Simulation summary

Q: What does PET-OMAD-S+D3(BJ) (machine-learned potential) give for MgZn$_{2}$O$_{3}$ [P3m1, no. 156] (uniaxially strained by -3% along [1$\bar{1}$00])?
A: The volume is 11.5 Å³ per atom.

Q: What does r2SCAN meta-GGA give for VAu$_{4}$ [I4/m, no. 87]?
A: The net magnetic moment is 0.45 μB per atom.
In experiments on it, the saturation moment per atom is 0.2013 μB (pulsed-field magnetization).

Task: estimate the GGA-PBE result for Ba3SrO4 [Pm-3m] (+4.5% uniaxial strain along [001], other dimensions held).
Answer: calculated smallest direct gap 2.210 eV

Task: estimate the GGA-PBE result for FeAg$_{3}$ [Pm$\bar{3}$m, no. 221] (remark: not the ground state).
Answer: bulk modulus 98 GPa

Q: What does PET-OMAD-S (machine-learned potential) give for Sc$_{7}$GaN$_{8}$ [P$\bar{6}$m2, no. 187]?
A: The shear modulus (Hill average) is 74.46 GPa, the Young's modulus (Hill average) is 194.2 GPa, the Poisson's ratio (Hill average) is 0.304, the longitudinal speed of sound in a polycrystal is 8.135 km/s, the transverse speed of sound in a polycrystal is 4.316 km/s and the elastic Debye temperature is 612.5 K.

Q: What does optB88-vdW give for rock-salt TiN [Fm-3m]?
A: The formation energy is -2.03 eV per atom.
Measurements on it find a formation enthalpy of -334 kJ/mol.

Task: estimate the GGA-PBE result for Pb$_{8}$SSe$_{4}$Te$_{3}$ [P3m1, no. 156].
Answer: density 6.261 g/cm³, mean distance to the nearest neighbour 2.984 Å, lattice constant a 5.319 Å, lattice constant c 25.86 Å and mean distance from the Pb site to its 4 nearest neighbours 3.065 Å

Task: estimate the GGA-PBE result for TaSiCSn [P3m1].
Answer: calculated band gap 0.00 eV

Task: estimate the GGA-PBEsol result for Ruddlesden-Popper Sr2ZrO4 [I4/mmm].
Answer: lattice constant a 4.102 Å, lattice constant c 12.64 Å, density 5.162 g/cm³, mean distance to the nearest neighbour 2.154 Å, shortest distance from Sr to its first shell of neighbours 2.366 Å and longest distance from Sr to its first shell of neighbours 2.366 Å

Q: What does HSE06 hybrid DFT give for Nb$_{4}$VN$_{5}$ [I4/mmm, no. 139]?
A: The net magnetic moment is 0.20 μB per atom.

Q: What does GGA-PBE give for KAlTi2O6 [P4/mmm] (remark: without LO-TO splitting)?
A: The highest zone-center phonon frequency is 902 cm⁻¹.

Task: estimate the GGA-PBE result for Hf$_{2}$Ta$_{2}$NbC$_{5}$ [R$\bar{3}$m, no. 166].
Answer: volume 11.6 Å³ per atom

Task: estimate the MACE-MPA-0 (machine-learned potential) result for TaNb5N6 [Pmm2] (-1% uniaxial strain along [100]).
Answer: volume 10.9 Å³ per atom

Q: What does GGA-PBEsol give for TiO$_{2}$ [Fd$\bar{3}$m, no. 227] ((110) plane strained biaxially by -1.5%)?
A: The energy relative to the unstrained cell is 3.197 meV/atom and the mean in-plane stress, positive in tension is -1.306 GPa.

Task: estimate the r2SCAN+SOC result for TlInNP [R3m, no. 160] (under 1.5 GPa pressure).
Answer: density of states at the Fermi level 0.155 states/eV per atom

Q: What does rev-vdW-DF2 give for rock-salt YAs (remark: without LO-TO splitting)?
A: The highest zone-center phonon frequency is 183 cm⁻¹.